Within DFT (PBEsol), YMnNi₄ [F4̄3m] is found to have a cell volume per atom of 13.3 Å^3/atom.
CS₂ [P4₂/mnm] (biaxially strained by +1.5% in the (001) plane) was studied in r2SCAN+rVV10, where its cell volume per atom equals 26.5 Å^3/atom.
Sn3S2Se2Te2 [P3m1] was studied in rev-vdW-DF2, where its cell volume per atom equals 26.9 Å^3/atom.
VTi₂Si₃C₆ [P3m1] (+1% uniaxial deformation along [112̄0]) was studied in DFT (PBEsol), where its cell volume per atom equals 11.4 Å^3/atom.
Within rev-vdW-DF2, ordered In₀.₆₂₅Ga₀.₃₇₅Te₀.₅Se₀.₅ [P3m1] is found to have a cell volume per atom of 31.1 Å^3/atom.
Ta3Nb3In2 [I4mm] was studied in MACE-MPA-0 (machine-learned potential), where its cell volume per atom equals 19.0 Å^3/atom.
Within DFT (r2SCAN), CsSr₂BiO₅ [Immm] is found to have a cell volume per atom of 17.8 Å^3/atom.
TaAsS [P4/nmm] was studied in DFT (PBEsol), where its cell volume per atom equals 16.6 Å^3/atom.
In experiments on C12H12N2Te2 (P-1), the volume is 11.63 Å³/atom (93 K, diffraction). C12H12N2Te2 [P-1] was studied in r2SCAN+D3(BJ) (remark: doubtful: the cell isn't fully relaxed), where its cell volume per atom equals 11.3 Å^3/atom.
ordered Mg₀.₅Cd₀.₅S₀.₇₅Se₀.₂₅ [Amm2] was studied in PET-OMat-S (machine-learned potential), where its cell volume per atom equals 25.5 Å^3/atom.
Ag4SiGeS6 [P1] (-1% uniaxial strain along [100]) was studied in MACE-MPA-0 (machine-learned potential), where its cell volume per atom equals 22.3 Å^3/atom.
HgCdSeTe [P3m1] was studied in DFT (r2SCAN), where its cell volume per atom equals 32.4 Å^3/atom.
Within r2SCAN+D3(BJ), N [Cmcm] (3 GPa) is found to have a cell volume per atom of 14.8 Å^3/atom.
Within r2SCAN+SOC, TaW₂ [P6₃/mmc] is found to have a cell volume per atom of 17.3 Å^3/atom.
Experimentally, unstrained ZrO2 (P21/c) has a volume of 11.72 Å³/atom (diffraction). Within DFT (PBEsol), m-ZrO₂ (-3% uniaxial deformation along [001]) is found to have a cell volume per atom of 11.4 Å^3/atom.
Experimentally, unstrained TiPdGe (P-62m) has a volume of 15.52 Å³/atom (293 K, diffraction). TiPdGe [Pnma] (-0.5% uniaxial deformation along [001]) was studied in DFT (r2SCAN), where its cell volume per atom equals 15.5 Å^3/atom.